r²SCAN gives Ba2HfTaO6 [P4/mmm, No. 123] (remark: doubtful: the k-mesh, or the interpolation on it, may be too coarse) a DOS within ~0.2 eV of E_F of 0.205 states/eV per atom.
GGA-PBE predicts that Sn3Pb3Si2 [P3m1, No. 156] (+1% [1-100] uniaxial strain) has an energy relative to the unstrained structure of 0.622 meV/atom and a uniaxial stress (tension positive) of 0.529 GPa.
r²SCAN predicts that B3 beryllium sulphide (remark: doubtful: it includes the strain energy of another functional's geometry) has a formation energy per atom of -1.24 eV per atom. Experimentally, it has a formation enthalpy of -233 kJ/mol (298 K, thermochemical tables).
vdW-DF-C09 predicts that VMoS5 [I4mm, No. 107] has a V/N of 29.7 A^3/atom.
r²SCAN predicts that PbGeSb2TeSe4 [Cm, No. 8] has a D_calc of 5.926 g/cc, a mean nearest-neighbour distance of 2.668 angstrom, a lattice parameter a of 13.37 angstrom, a cell parameter along the b axis of 5.963 angstrom, a cell parameter along the c axis of 9.496 angstrom and a lattice parameter β (conventional cell) of 134.3 deg.
LDA gives cubic cesium silver antimony bromide ((001) biaxial strain, ε = -1%) a V/N of 32.2 A^3/atom.
GGA-PBEsol predicts that ordered Ge0.5Si0.5O2 [P2_1, No. 4] has a V/N of 15.6 A^3/atom.
GGA-PBE gives Ca2MnGe3 [Pnnm, No. 58] a largest atomic spin magnetic moment of 3.490 μ_B.